Formula & Space group & System & Functional & Remark & Result & experimental value \\
\hline
stannite-type Cu₂ZnSnSe₄ & - & - & r2SCAN meta-GGA & - & theoretical widest gap near the Fermi level 0.288 eV; theoretical gap between filled and empty levels 0.000 eV & Cu2ZnSnSe4 (tetragonal (kesterite or stannite), I-4): band gap = 0.93 eV (300 K, spectroscopic ellipsometry) \\
Ti₂CoAl₃ (110) & P4mm, #99 & film thickness 8.2 Å & GGA-PBEsol & - & mean distance to the nearest neighbour 2.539 Å; distance between the film's outermost nuclei 6.676 Å; shortest distance between two atoms 2.331 Å & - \\
α-cristobalite SiO₂ & - & - & MACE-MPA-0 (machine-learned potential) & - & volume 15.5 Å³ per atom & volume = 14.35 Å³/atom (diffraction) \\
Al₆As₄SbP & C222, #21 & - & r2SCAN meta-GGA & - & hole mass (harmonic mean over directions) 0.290 m_e; highest zone-centre vibration of the computed cell 418.1 cm⁻¹; energy of mixing from Al3As2Sb and Al3As2P in the I-4m2 structure 4.928 meV/atom & - \\
Nb₃Zr₂N₅ & C2/m, #12 & - & GGA-PBE & - & density of states within about 0.4 eV of the Fermi level 0.396 states/eV per atom & - \\
W3S5Se & Cm & Ta substituting for W (next to 5 S and 1 Se), 1 in 9 & r2SCAN meta-GGA & - & theoretical widest gap near the Fermi level 0.923 eV; theoretical gap between filled and empty levels 0.000 eV & - \\
TiNbGa₂ (110) & Pmmm, #47 & film thickness 11.4 Å & DFT-LDA & - & theoretical band gap 0.00 eV & - \\
ZrS₂ & P6₃mc, #186 & two-dimensional crystal, 1 ML & HSE06@PBE & - & ionization potential 6.95 eV & ZrS2 (P-3m1): ionisation energy = 6.9 eV (single crystal, (001) face, photoemission threshold) \\
ordered Mg₀.₅Hg₀.₅O (11-20) & P3m1, #156 & film thickness 8.4 Å & MACE-MPA-0+D3(BJ) (machine-learned potential) & - & surface energy 0.72 J/m² & - \\
InGaZnO4 & R3m & (11-20) surface, 8.3 Å film & vdW-DF & doubtful: it includes the strain energy of another functional's geometry & surface energy 1.12 J/m² & - \\
C54-TiSi₂ (001) & - & film thickness 10.6 Å & GGA-PBE & - & surface energy 1.92 J/m² & - \\
TiNiSi2 & Pmmn & - & GGA-PBEsol & - & formation energy -0.59 eV per atom & - \\
NbMoSe3Te & P3m1 & neutral Mo vacancy, 24-atom cell, from the pure elements & DFT-LDA & doubtful: it includes the strain energy of another functional's geometry & formation energy 5.13 eV & - \\
B3 BeTe (110) & - & film thickness 9.9 Å & GGA-PBEsol & - & mean distance to the nearest neighbour 2.391 Å; distance between the film's outermost nuclei 8.258 Å; shortest distance between two atoms 2.362 Å & - \\
Ga4Se3S & P3m1 & Hg substituting for Ga (site 1 of 4), 1 in 16 & PBE+D3(BJ) & doubtful: the moment doesn't fit the electron count, so bands are partly filled on this k-mesh & net spin moment of the cell 0.552 μB; largest spin moment on one atom 0.026 μB & - \\
ordered InTe₀.₅Se₀.₅ & R3m, #160 & - & PBE+D3(BJ) & - & volume 32.1 Å³ per atom & - \\
Cd₃SSeTe & P3m1, #156 & - & GGA-PBE & doubtful: it includes the strain energy of another functional's geometry & formation energy -0.52 eV per atom & - \\
MgTaNbO₆ (100) & P-42₁m, #113 & film thickness 7.1 Å & HSE06@PBE & - & theoretical smallest direct gap 4.886 eV & - \\
Ca₂TiSnO₆ & P4/mmm, #123 & - & rigid-ion Morse (force field) & - & volume 12.2 Å³ per atom & - \\
HfSe2 & P63/mmc & - & DFT-LDA & doubtful & density of states within about 0.2 eV of the Fermi level 0.192 states/eV per atom & - \\
SbVSe₄ & P-6m2, #187 & Ti substituting for vanadium (Ti_V), biaxially strained by +2% in the ordered crystal's own (0001) plane, 1 out of 4 & rev-vdW-DF2 & - & lattice constant a 3.538 Å; lattice constant c 12.91 Å; mean distance from the doped site to its 6 nearest neighbours 2.598 Å; change in volume per atom -0.475 % & - \\
TiCrCl₆ & C2, #5 & two-dimensional crystal, 1 ML & rev-vdW-DF2 & - & formation energy -1.46 eV per atom & - \\
AlCu (11-20) & P-6m2, #187 & film thickness 8.3 Å & PET-OMAD-S (machine-learned potential) & - & surface energy 1.25 J/m² & - \\
ordered Ge₀.₂₅Si₀.₇₅ (11-20) & P3m1, #156 & 15.6 Å layer with hydrogen surface passivation & MACE-MPA-0 (machine-learned potential) & - & surface energy relative to the bulk and H2 molecules 0.081 J/m² & - \\